First-principles data

## intermetallic SrNi2Ga3 in No. 191
r²SCAN results
theoretical density: 6.845 g/cm3
average nearest-neighbour interatomic distance: 2.607 Å
lattice constant a: 5.483 Å
length of lattice vector c: 3.858 Å
average distance from the Ga site to its 8 nearest neighbors: 2.619 Å

## CHgN2 in No. 166
r²SCAN results
remark: doubtful
mh* (harmonic average over directions): 0.693 m₀

## ordered Ti0.5Hf0.5Si in No. 26
HSE06 results
remark: doubtful: it includes the strain energy of another functional's geometry
heat of formation: -0.8 eV/atom

## intermetallic RhAg5 in No. 123
TM results
remark: doubtful: it includes the strain energy of another functional's geometry
heat of formation: 0.1 eV/atom

## F2LuO6ScSe2 in No. 6
r2SCAN+D3(BJ)-ATM results
one-third of the trace of the high-frequency dielectric tensor: 3.082
long-wavelength refractive index n∞ averaged over polarisation directions: 1.756

## S2Se2VW in No. 187
rVV10 results
magnetic moment per atom: 0.2 Bohr magnetons per atom

## Sn4As7N in R3
PET-OMat-S (machine-learned potential) results
softest optical mode frequency at q = 0 (negative if unstable): 25.86 cm⁻¹

## GeSiO4 in Cmmm, +0.8% biaxial strain in the (010) plane
HSE06+BSE results
refractive index n at 589 nm with electron-hole interaction: 1.944

## SrSiN2 in Cmce, on the lattice of BaSiN2
r2SCAN0 results
calculated Eg (direct): 4.482 eV
experiment: unstrained SrSiN2 (P21/c): band gap 4.2 eV (powder, diffuse reflectance)

## Br2Cl4K2Mo in No. 139
PBEsol+DMFT results
largest persistent d-electron local moment in the paramagnet: 1.871 μB
largest unscreened (instantaneous) d-shell local moment: 2.288 μB

## intermetallic TaNi2In in No. 225
r²SCAN results
D(E) averaged from about 0.2 eV below to about 0.2 eV above EF: 0.537 states/eV per atom
average electron speed at the Fermi level: 3.891 10⁵ m/s

## AsAu2Cs3PRb in No. 6
r²SCAN results
calculated band gap: 1.0 eV